## MgOs (P4/mmm)
DFT-r2SCAN results
energy of formation: 0.36 eV/atom

## Be$_2$Au$_2$Cr$_3$O$_{12}$ (C2)
DFT-PBE results
energy of formation: -1.61 eV/atom

## MnOs3 (P63/mmc)
DFT-r2SCAN results
energy of formation: -0.03 eV/atom

## TbCuGe (P63mc)
DFT-r2SCAN results
energy of formation: -0.78 eV/atom

## GdIr3B2 (P6/mmm)
DFT-r2SCAN results
energy of formation: -0.74 eV/atom

## HfNbI$_5$ (P-1)
r2SCAN+D4 results
energy of formation: -0.83 eV/atom

## Fe$_2$CoGa (P4/mmm)
DFT-r2SCAN results
energy of formation: -0.06 eV/atom

## Mn$_2$Ni$_2$GeSi (Pmc2$_1$)
DFT-r2SCAN results
energy of formation: -0.42 eV/atom

## pavonite (AgBi$_3$S$_5$)
r2SCAN+rVV10 results
energy of formation: -0.40 eV/atom
lab value: formation enthalpy -323.4 kJ/mol, or -0.3724 eV/atom (298 K, EMF)

## RbLa(O$_2$)$_2$ (I-42d)
DFT-HSE06 results
energy of formation: -1.82 eV/atom

## P$_4$O$_9$ (tetraphosphorus nonaoxide) (R-3m)
r2SCAN+D4 results
energy of formation: -2.02 eV/atom

## SbTeI (C2/m)
rev-vdW-DF2 results
energy of formation: -0.23 eV/atom
lab value: formation enthalpy -55.9 kJ/mol, or -0.193 eV per atom (at 298 K, by electromotive force measurements)